First-principles data

rMS-RPBEl run on AuLi3 in Fm-3m finished: formation energy = -0.39 eV/atom
rev-vdW-DF2 run on Hf2Ru in P-3m1 (remark: doubtful: it includes the strain energy of another functional's geometry) finished: formation energy = -0.35 eV/atom
PET-OMAD-S (machine-learned potential) run on Si2Ta2Zr in P4/mbm finished: formation energy = -0.72 eV/atom
AM05 run on Hg2Pb2Te7Zn3 in R3m (remark: doubtful: it includes the strain energy of another functional's geometry) finished: formation energy = -0.23 eV/atom
MACE-MPA-0 (machine-learned potential) run on GaNbO6Pb2 in P4/mmm finished: formation energy = -1.95 eV/atom
DFT (r2SCAN) run on In4GaP3Bi2 in Imm2 finished: formation energy = -0.18 eV/atom
RPA@r2SCAN run on AlP in P42/mnm finished: formation energy = -0.73 eV/atom; vs experiment: AlP (F-43m): formation enthalpy -166.5 kJ/mol (single crystal, 298 K)
DFT (PBEsol) run on BF4In in I-42m finished: formation energy = -2.52 eV/atom
rSCAN run on La2AgPt5Al4 in Cmmm (remark: doubtful: it includes the strain energy of another functional's geometry) finished: formation energy = -1.03 eV/atom
TM run on fluorite CdF2 (remark: doubtful: it includes the strain energy of another functional's geometry) finished: formation energy = -2.32 eV/atom; vs experiment: formation enthalpy -700 kJ/mol (298 K, thermochemical tables)
SevenNet-l3i5 (machine-learned potential) run on CaOSrTe in P6_3mc finished: formation energy = -2.04 eV/atom
optB86b-vdW run on Ag5Ba2BiSe6 in C2/m (remark: doubtful: it includes the strain energy of another functional's geometry) finished: formation energy = -0.73 eV/atom
DFT (PBEsol) run on AsB2In2P3 in R3m finished: formation energy = 0.17 eV/atom
optB88-vdW run on N6NbTi4Zr in P3m1 (remark: doubtful: it includes the strain energy of another functional's geometry) finished: formation energy = -1.79 eV/atom
rMS-RPBEl run on MgPdPtZr in F-43m finished: formation energy = -0.88 eV/atom
PET-OMAD-S+D3(BJ) (machine-learned potential) run on CsRb2Au3Bi2 in R-3m finished: formation energy = -0.30 eV/atom
DFT (PBEsol) run on B2Ba2CaO6 in C2/m finished: formation energy = -2.93 eV/atom
DFT (r2SCAN) run on AgInSeTe in I2_12_12_1 finished: formation energy = -0.44 eV/atom
hybrid DFT (HSE06) run on In4N5Ti in I-4m2 finished: formation energy = -0.18 eV/atom
DFT (PBEsol) run on BaGeF4 in Amm2 finished: formation energy = -2.95 eV/atom
DFT (r2SCAN) run on MoNb2Ni3Ti6 in Cmmm finished: formation energy = -0.19 eV/atom
rVV10 run on Sb3GaSeS3Te2 in Cm finished: formation energy = -0.30 eV/atom
DFT (r2SCAN) run on Y6PdPtAg4 in I4/mmm finished: formation energy = -0.60 eV/atom
RPA@r2SCAN run on CaGeHIn in P3m1 finished: formation energy = -0.31 eV/atom
DFT (PBEsol) run on ScSn2Y in Amm2 finished: formation energy = -0.75 eV/atom
vdW-DF run on S3Se3Sn2Zr in P3m1 (remark: doubtful: it includes the strain energy of another functional's geometry) finished: formation energy = -0.73 eV/atom
PET-OMAD-S (machine-learned potential) run on TiWGe4 in F222 finished: formation energy = -0.25 eV/atom
SevenNet-l3i5 (machine-learned potential) run on BrF3PdRbTl in Pm finished: formation energy = -1.67 eV/atom
optB86b-vdW run on HfTaPd10 in C2/m (remark: doubtful: it includes the strain energy of another functional's geometry) finished: formation energy = -0.52 eV/atom
hybrid DFT (HSE06) run on AgAuCdSiS4 in I-4 finished: formation energy = -0.47 eV/atom
DFT (r2SCAN) run on Ga2NbRh3 in P4/mmm finished: formation energy = -0.69 eV/atom
LAK run on HfZr2N in Immm (remark: doubtful: it includes the strain energy of another functional's geometry) finished: formation energy = -0.97 eV/atom